Sn2S3Te in #12 by r2SCAN+D3(BJ) (remark: doubtful: two programs disagree under rVV10) → lattice parameter a 16.06 Å
RhAsSe in P213, +0.75% biaxial strain in the (111) plane by DFT (PBEsol) (remark: without LO-TO splitting) → highest optical phonon frequency at Γ 274 cm-1
NaGeAs in P63mc by WC → atomic volume 23.8 Å³/atom
Hg2Cd2STe3 in #25 by Stillinger-Weber (force field) (remark: without LO-TO splitting) → highest optical phonon frequency at Γ 340 cm-1
Ta3W2 intermetallic in #139 by r2SCAN meta-GGA → heat of formation -0.09 eV atom⁻¹
BiCuO2 in P63/mmc by r2SCAN meta-GGA → atomic volume 17.2 Å³/atom
Ta2Co intermetallic in #140 by DFT (PBEsol) → atomic volume 15.1 Å³/atom; vs experiment: volume = 15.49 Å³/atom (diffraction)
Ir4GeSi in #123 by MACE-MPA-0 (machine-learned potential) (remark: without LO-TO splitting) → highest optical phonon frequency at Γ 345 cm-1
Sn2La2S3OCl2 in #6 by r2SCAN meta-GGA → atomic volume 29.6 Å³/atom
Sc2Ru3Sn intermetallic in #12 by PBEsol+DMFT → calculated band gap 0.00 eV
PbSiO4 in #82 by HSE06 hybrid DFT → calculated smallest valence-to-conduction band gap at the same k-point 4.079 eV
rock-salt PbTe in Fm-3m by GFN1-xTB (tight binding) → atomic volume 30.2 Å³/atom; vs experiment: volume = 33.90 Å³/atom (diffraction)
CrAsS4 in C2/m by HSE06 hybrid DFT → density of electronic states g(E) within roughly 0.2 eV on either side of the Fermi level 0.194 states/eV per atom, spin polarization near the Fermi level 49.80 %, maximum spin magnetic moment on a single atom 2.834 μ_B
Ba2Sr3Pd in Immm by PET-OMAD-S (machine-learned potential) → bulk modulus B 13 GPa
Y2PtAg intermetallic in #38 by DFT (PBEsol) → minimum optical phonon frequency ω_min at the Γ point (imaginary modes negative) 79.64 cm-1
Sb4Se4BrCl3 in #156, -2.4% uniaxial strain along [1-100] by rVV10 → atomic volume 28.9 Å³/atom
GePTe3 in #148, -1.5% biaxial strain in the (0001) plane by rVV10 (remark: without LO-TO splitting) → highest optical phonon frequency at Γ 268 cm-1
MnCuAgSiTe4 in #82 by DFT (PBEsol) → density of electronic states g(E) within roughly 0.2 eV on either side of the Fermi level 0.132 states/eV per atom, spin polarization near the Fermi level -6.26 %, maximum spin magnetic moment on a single atom 4.199 μ_B
ZnCd3Se3Te in #8, at 4.5 GPa by rSCAN → calculated smallest valence-to-conduction band gap at the same k-point 1.032 eV
francium sodium chloride Fr2Na3Cl5 in #12 by DFT (PBEsol) → calculated band gap 4.34 eV
Au3Ag4 intermetallic in #71, +3.6% uniaxial strain along [010], other dimensions held by HSEsol → calculated band gap 0.00 eV
Ti3Sn intermetallic in #221 by r2SCAN+SOC → density of electronic states g(E) within roughly 0.2 eV on either side of the Fermi level 1.269 states/eV per atom, avg. Fermi velocity v_F 2.121 10⁵ m/s
YLuH4S4Cl2 in Pm by HSE06 hybrid DFT → calculated band gap 3.36 eV
Sn2ZrSr2BaO9 in #156 by rigid-ion Morse (force field) → atomic volume 13.9 Å³/atom
Ti3S2Te4 in #156, at 6 GPa by r2SCAN+rVV10 → volumetric strain -12.05 %
Au2In2BiSb in P-4m2 by r2SCAN+SOC → heat of formation -0.10 eV atom⁻¹
theta-Al2O3, -0.5% uniaxial strain along [010] by r2SCAN meta-GGA → longest center-to-vertex distance in the Al coordination polyhedron 1.993 Å, mean transverse strain ε_trans 0.110 %
Sn2GeSi in #25, -0.75% biaxial strain in the (001) plane by r2SCAN meta-GGA → calculated band gap 0.00 eV
C15 V2Ta by DFT-LDA → density of electronic states g(E) within roughly 0.4 eV on either side of the Fermi level 1.238 states/eV per atom
wurtzite MgO in #186 by r2SCAN meta-GGA → highest Γ-point phonon frequency of the simulation cell 570.1 cm-1
Al2GaInAsPSb2 in #1 by r2SCANh → calculated band gap 1.09 eV
NiAs-type NbS, +3% biaxial strain in the (10-10) plane, other dimensions held by r2SCAN meta-GGA → mean distance to the closest neighbouring atom 2.573 Å, smallest first-neighbour distance of niobium 2.573 Å, longest center-to-vertex distance in the Nb coordination polyhedron 2.581 Å